Simulation summary

monoclinic Zn3Cd3S4Se2 (space group C2), (1 0 0) slab, 18.1 Å thin film by r²SCAN -> E_vac − E_VBM 6.15 eV
trigonal ZnHg2Se3 (space group P3m1), (11-20) slab, 4.2 Å thin film by HSE -> E_vac − E_VBM 6.04 eV
monoclinic ScBr2I (space group C2/m), two-dimensional structure, 2-layer slab by rVV10 -> E_vac − E_VBM 6.75 eV
orthorhombic SnCaO3 (space group Cmcm), (1 1 0) slab, 9.0 Å thin film by optB86b-vdW -> E_vac − E_VBM 5.86 eV; vs experimental value: SnCaO3 (Pnma): ionisation energy = 8.207 eV (film, 17 nm, in situ UPS)
rhombohedral Hg2Cd2STe3 (space group R3m), (11-20) slab, 6.7 Å thin film by PBEsol+D3(BJ) -> E_vac − E_VBM 5.18 eV
ZrCaP2, thin film exposing the (11-20) face, ≈9-Å-thick layer with the outermost Ca substituted by Mg, indices in the ordered crystal's lattice basis by r²SCAN -> E_vac − E_VBM 4.54 eV
BaAu2VSe4 (space group I222), (010) surface, 7.8 Å film by r²SCAN -> E_vac − E_VBM 5.38 eV
KNa2VSe4, (100) film, about 11 Å thick (on the ordered crystal's own axes), with S for the outermost Se by HSE -> E_vac − E_VBM 6.11 eV
YAgS2 (space group C2/m), (001) surface, 12.2 Å film by DFT-LDA -> E_vac − E_VBM 5.54 eV
Ti2Pt3Se10 (space group C2/m), sheet, 2 layers by HSE12 -> E_vac − E_VBM 5.63 eV
tetragonal MnMg3O4 (space group I4/mmm), (1 0 0) slab, 4.3 Å thin film by BEEF-vdW (remark: not the ground state) -> E_vac − E_VBM 2.98 eV
hexagonal AlBa3N3 (space group P63/m), (0001) slab, 11.1 Å thin film by r²SCAN -> E_vac − E_VBM 2.81 eV
tetragonal TiRb2Cl4Br2 (space group I4/mmm), (1 0 0) slab, 7.1 Å thin film by HISS -> E_vac − E_VBM 8.09 eV
HgTeCl, two-dimensional structure by GGA-PBEsol -> E_vac − E_VBM 5.40 eV
YMoN3 (space group P21/m), (110) surface, 8.9 Å film by mBEEF -> E_vac − E_VBM 5.68 eV
HfSeH2 (space group R-3m), sheet, 1 layer by r2SCAN+D3(BJ) -> E_vac − E_VBM 5.83 eV
cubic OsSr2H6 (space group Fm-3m), (1 1 0) slab, 10.7 Å thin film by HSE -> E_vac − E_VBM 4.41 eV
InGa3Se3S (space group Pm), sheet, 2 layers by TASK (remark: doubtful) -> E_vac − E_VBM 5.98 eV
orthorhombic InHg2CsSe4 (space group I222), (0 0 1) slab, 13.8 Å thin film by r²SCAN -> E_vac − E_VBM 5.92 eV
Sc2Te3 (space group P21/m), (010) surface, 6.1 Å film by r²SCAN -> E_vac − E_VBM 5.35 eV
Ga4In2Te5Se, neutral Ga_In center (next to 1 Ga, 2 Se and 1 Te) in a sheet, 36-atom supercell by HSE (remark: doubtful) -> E_vac − E_VBM 5.58 eV
Ag3Br2Cl2 (space group P-1), (100) surface, 7.8 Å film by GGA-PBEsol -> E_vac − E_VBM 6.32 eV
tetragonal PbB2Se4 (space group I422), (1 0 0) slab, 14.8 Å thin film by TASK -> E_vac − E_VBM 5.81 eV
monoclinic Ta2Ca2O7 (space group C2/m), (1 1 0) slab, 5.4 Å thin film by GGA-PBEsol -> E_vac − E_VBM 6.84 eV